Simulation summary

crystal, space group, case, method, result, observed
trigonal Cu2Al3, P-3m1, -, DFT (PBEsol), atomic volume 14.5 Å³ per atom, -
delta-Pd2Al3, -, -, PET-OMat-S (machine-learned potential), atomic volume 16.3 Å³ per atom, -
alpha-titanium, P6_3/mmc, +0.8% biaxial strain in the (0001) plane, WC, atomic volume 17.0 Å³ per atom, unstrained Ti (P63/mmc): volume 17.64 Å³/atom (diffraction)
BN, F-43m, -, DFT (PBE), calculated Eg 4.47 eV, "band gap 6.4 eV (zincblende, 300 K, indirect)"